crystal  symmetry  case  theory  result  measured
Pd2Fe7  P-31m  on the lattice of Co2Fe7  LAK  density of states within about 0.2 eV of the Fermi level 0.594 states/eV per atom; spin polarisation near the Fermi level -68.06 %; largest spin moment on one atom 2.666 μB  -
CaScCu2Ge2  P-3m1, no. 164  -  HSE06  density of states within about 0.2 eV of the Fermi level 0.334 states/eV per atom  -
Na2PbSe2O8  R-3m, no. 166  -  HSE06+BSE  binding energy of the lowest direct exciton 1.466 eV; energy of the lowest bright exciton 4.097 eV; refractive index at 589 nm with excitons 1.969  -
CrNi3Zn2  P4/mmm, no. 123  -  mBEEF  density of states within about 0.2 eV of the Fermi level 0.648 states/eV per atom  -
W4MoC4  I4/m, no. 87  on the lattice of Ta4MoC4  HSE06  calculated band gap 0.0 eV  -
AlB3P2Bi2  Cmm2, no. 35  -  PET-OMat-S (machine-learned potential)  volume 18 Å³/atom  -
Hg4TeSe3  P-43m  -  HSE06  volume 31 Å³/atom  -
L12 CrPt3  Pm-3m, no. 221  -0.75% biaxial strain in the (001) plane  BEEF-vdW  volume 15 Å³/atom  unstrained CrPt3 (Pm-3m): volume 14.52 Å³/atom (diffraction)